DFT results

* Li2MgCdAs2 (space group P-4m2), on the lattice of Li2MgCdP2: r²SCAN avg. NN distance r_NN 2.602 angstrom, average distance from the As site to its 8 nearest neighbors 2.613 angstrom
* hexagonal Mg3BN3 (space group P63/mmc): r²SCAN lattice parameter a 3.535 angstrom, cell length c 16.00 angstrom, ρ_calc 2.411 g/cm^3, avg. NN distance r_NN 1.739 angstrom, smallest separation between any magnesium atom and another atom 2.038 angstrom [observed: a = 3.545, c = 16.035 Å (diffraction), density 2.4 g/cm³ (hexagonal, Mg3BN3(I), low-pressure phase, calculated from lattice parameters)]
* Hf2WN (space group Immm): GGA-PBEsol ΔE_f -0.66 eV per atom
* orthorhombic AlAuSSe (space group I212121), using the AgAlSSe cell parameters: r²SCAN calculated band-gap energy 1.08 eV
* monoclinic Sr3Ba3AsP2Br3 (space group Cm): r2SCAN+D3(BJ)-ATM ΔE_f -1.93 eV per atom
* Nb2WAl (space group Fm-3m): GGA-PBEsol (remark: doubtful: the cell is unstable against strain in DFT) c11 184.9 GPa, c12 203.7 GPa, c44 75.17 GPa
* hexagonal CoMoSi (space group P-62m), using the TiCoSi cell parameters: r²SCAN (remark: doubtful: the average over energy may be far from the value at the Fermi level itself, and can even change the other way) density of states within about 0.2 eV of the Fermi energy 1.020 states/eV per atom
* tetragonal Al4NSb3 (space group I-42m): GGA-PBEsol density of states within about 0.2 eV of the Fermi energy 0.090 states/eV per atom